When VCoSi (space group Pnma) is calculated with GGA-PBE, the unit-cell edge length a is 5.969 angstrom, the lattice constant b is 3.563 angstrom, the c lattice constant is 6.840 angstrom, the D$_{calc}$ is 6.299 g/cm3, the mean nearest-neighbour distance is 2.340 angstrom and the d$_{min}$(Co–first shell) is 2.251 angstrom. In experiments on it, a = 5.954, b = 3.596, c = 6.856 Å (293 K, diffraction, on the paper's own axes). We ran PBE+U on SrMn7O12 (space group Im-3) and found that its unit-cell edge length a is 7.535 angstrom. When rhombohedral ordered Hg$_{0.5}$Zn$_{0.5}$Te (space group R3m) (+3.6% biaxial strain in the (11-20) plane) is calculated with GGA-PBE, the unit-cell edge length a is 4.632 angstrom, the c lattice constant is 23.08 angstrom, the D$_{calc}$ is 6.249 g/cm3, the mean nearest-neighbour distance is 2.773 angstrom, the d$_{min}$(Hg–first shell) is 2.875 angstrom and the distance from mercury to the furthest atom in its first coordination sphere is 2.920 angstrom. When NiAs-type chromium monotelluride (space group P6$_{3}$/mmc) is calculated with r²SCAN, the unit-cell edge length a is 4.130 angstrom, the c lattice constant is 6.439 angstrom, the D$_{calc}$ is 6.271 g/cm3 and the mean nearest-neighbour distance is 2.877 angstrom. As measured, it has a = 3.97, c = 6.19 Å (295 K, X-ray diffraction). We ran GGA-PBEsol on tetragonal ordered RbCaAs$_{0.5}$Sb$_{0.5}$ (space group P4mm) and found that its unit-cell edge length a is 5.214 angstrom, its c lattice constant is 8.157 angstrom, its D$_{calc}$ is 3.354 g/cm3, its mean nearest-neighbour distance is 3.199 angstrom, its d$_{min}$(Ca–first shell) is 2.962 angstrom and its distance from calcium to the furthest atom in its first coordination sphere is 3.120 angstrom. When orthorhombic tantala (space group Cmmm) (-1.2% biaxial strain in the (010) plane) is calculated with GGA-PBEsol, the unit-cell edge length a is 3.799 angstrom, the lattice constant b is 13.12 angstrom, the c lattice constant is 3.819 angstrom, the D$_{calc}$ is 7.710 g/cm3, the mean nearest-neighbour distance is 1.926 angstrom and the d$_{min}$(O–first shell) is 1.905 angstrom. Experiment gives unstrained Ta2O5 (α (tetragonal)) a density of 8.37 g/cm³ (296 K). When famatinite-type Cu$_{3}$AsSe$_{4}$ is calculated with r²SCAN, the unit-cell edge length a is 5.566 angstrom, the c lattice constant is 11.06 angstrom, the D$_{calc}$ is 5.636 g/cm3, the mean nearest-neighbour distance is 2.393 angstrom, the d$_{min}$(As–first shell) is 2.454 angstrom and the distance from arsenic to the furthest atom in its first coordination sphere is 2.454 angstrom. In the lab, it shows a = 5.57, c = 10.957 Å (298 K) and a density of 5.61 g/cm³. We ran PBE+U on Sb2TaVO8 (space group P-1) and found that its unit-cell edge length a is 5.327 angstrom, its lattice constant b is 7.474 angstrom and its c lattice constant is 8.973 angstrom. When Eu2Nd3Ge3C (space group P63/mcm) is calculated with PBE+U, the unit-cell edge length a is 9.057 angstrom and the c lattice constant is 6.627 angstrom. When TaAlN (space group P4/nmm) is calculated with GGA-PBE, the unit-cell edge length a is 2.949 angstrom, the c lattice constant is 9.217 angstrom, the D$_{calc}$ is 9.197 g/cm3 and the mean nearest-neighbour distance is 2.321 angstrom. We ran GGA-PBE on trigonal Hf$_{2}$Zr$_{3}$TaN$_{6}$ (space group P3m1) and found that its unit-cell edge length a is 3.139 angstrom, its c lattice constant is 16.49 angstrom, its D$_{calc}$ is 10.57 g/cm3 and its mean nearest-neighbour distance is 2.257 angstrom. We ran GGA-PBEsol on orthorhombic ScTaB$_{2}$ (space group Pmn2$_{1}$) and found that its unit-cell edge length a is 3.135 angstrom, its lattice constant b is 6.431 angstrom, its c lattice constant is 4.703 angstrom, its D$_{calc}$ is 8.668 g/cm3, its mean nearest-neighbour distance is 2.140 angstrom and its d$_{min}$(Ta–first shell) is 2.380 angstrom. When orthorhombic GdNiGa$_{2}$ (space group Cmmm) is calculated with GGA-PBE, the unit-cell edge length a is 4.145 angstrom, the lattice constant b is 17.52 angstrom, the c lattice constant is 4.099 angstrom, the D$_{calc}$ is 7.931 g/cm3 and the mean nearest-neighbour distance is 2.577 angstrom. We ran GGA-PBEsol on orthorhombic ordered Ta$_{0.75}$Nb$_{0.25}$C (space group Cmmm) (+1% biaxial strain in the (001) plane) and found that its unit-cell edge length a is 6.347 angstrom, its lattice constant b is 8.965 angstrom, its c lattice constant is 3.126 angstrom, its D$_{calc}$ is 12.77 g/cm3, its mean nearest-neighbour distance is 2.225 angstrom and its d$_{min}$(Nb–first shell) is 2.236 angstrom. We ran GGA-PBE on orthorhombic ScFe$_{4}$Al$_{4}$Sn$_{4}$ (space group Fmm2) and found that its unit-cell edge length a is 5.274 angstrom, its lattice constant b is 12.90 angstrom and its c lattice constant is 12.90 angstrom. We ran GGA-PBE on AlB2-type vanadium diboride (space group P6/mmm) and found that its unit-cell edge length a is 2.998 angstrom, its c lattice constant is 3.038 angstrom, its D$_{calc}$ is 5.093 g/cm3 and its mean nearest-neighbour distance is 1.922 angstrom. Experimentally, it has a = 2.98, c = 3.05 Å (diffraction) and a density of 5.1 g/cm³ (hexagonal, theoretical density). When trigonal Ge$_{2}$SbAlSe$_{5}$ (space group P3m1) is calculated with rev-vdW-DF2, the unit-cell edge length a is 3.910 angstrom, the c lattice constant is 15.89 angstrom, the D$_{calc}$ is 5.439 g/cm3, the mean nearest-neighbour distance is 2.712 angstrom, the d$_{min}$(Ge–first shell) is 2.745 angstrom and the distance from germanium to the furthest atom in its first coordination sphere is 2.862 angstrom. We ran GGA-PBE on tetragonal La$_{2}$FeCoSi$_{2}$ (space group P$\bar{4}$m2) and found that its unit-cell edge length a is 4.032 angstrom, its c lattice constant is 7.394 angstrom, its D$_{calc}$ is 6.200 g/cm3, its mean nearest-neighbour distance is 2.566 angstrom, its d$_{min}$(La–first shell) is 3.048 angstrom and its distance from lanthanum to the furthest atom in its first coordination sphere is 3.444 angstrom. When monoclinic Ti$_{2}$SiO$_{6}$ (space group C2) (-3% uniaxial strain along [001]) is calculated with GGA-PBEsol, the unit-cell edge length a is 9.034 angstrom, the lattice constant b is 5.614 angstrom, the c lattice constant is 5.759 angstrom, the D$_{calc}$ is 2.502 g/cm3, the mean nearest-neighbour distance is 1.711 angstrom and the d$_{min}$(Ti–first shell) is 1.800 angstrom. When rhombohedral CoMo$_{3}$ (space group R$\bar{3}$m) is calculated with GGA-PBE (remark: not the ground state), the unit-cell edge length a is 4.358 angstrom, the c lattice constant is 10.73 angstrom, the D$_{calc}$ is 9.784 g/cm3 and the mean nearest-neighbour distance is 2.670 angstrom. When monoclinic ordered GeS$_{0.5}$Se$_{0.25}$Te$_{0.25}$ (space group Pm) (+2% biaxial strain in the (001) plane) is calculated with rev-vdW-DF2, the unit-cell edge length a is 4.373 angstrom, the lattice constant b is 3.990 angstrom, the c lattice constant is 11.30 angstrom, the D$_{calc}$ is 4.773 g/cm3, the mean nearest-neighbour distance is 2.531 angstrom and the d$_{min}$(Te–first shell) is 2.795 angstrom. When cubic perovskite barium germanate (at 4 GPa) is calculated with r²SCAN, the unit-cell edge length a is 3.890 angstrom, the D$_{calc}$ is 7.275 g/cm3, the mean nearest-neighbour distance is 2.106 angstrom, the d$_{min}$(Ge–first shell) is 1.945 angstrom, the distance from germanium to the furthest atom in its first coordination sphere is 1.945 angstrom and the volume strain ε$_{V}$ is -2.290 %. When BaGeO3 (hexagonal) at ambient pressure is measured, the density is 4.73 g/cm³. When rhombohedral FeCoNi$_{2}$ (space group R3m) is calculated with GGA-PBEsol, the unit-cell edge length a is 3.938 angstrom, the c lattice constant is 19.25 angstrom, the D$_{calc}$ is 8.947 g/cm3 and the mean nearest-neighbour distance is 2.362 angstrom. When Ni4TiGeO8 (space group F-43m) is calculated with GGA-PBEsol (remark: not the ground state), the unit-cell edge length a is 8.233 angstrom, the D$_{calc}$ is 5.752 g/cm3 and the mean nearest-neighbour distance is 1.878 angstrom.